DFT results

L10 FeNi (P4/mmm) by PBEsol → volume 11 Å³/atom; vs experiment: volume = 11.49 Å³/atom (diffraction)
Ti2ZrSe4Te2 (C2/m) by PBE+D3(BJ) → volume 23 Å³/atom
monoclinic PtCu6 intermetallic (C2/m) by MEAM (force field) → volume 12 Å³/atom
trigonal Sn3SiGe4 (P3m1) by PBEsol → volume 27 Å³/atom
BaSrO2 (P4/mmm) by WC → volume 19 Å³/atom
monoclinic Pt2Pd3 intermetallic (C2/m) by PET-OMat-S (machine-learned potential) → volume 15 Å³/atom
trigonal PbSi2Ge3 (P3m1) by PET-OMat-S (machine-learned potential) → volume 25 Å³/atom
perovskite RuCaO3 by MACE-MPA-0 (machine-learned potential) → volume 12 Å³/atom; vs experiment: volume = 11.29 Å³/atom (diffraction)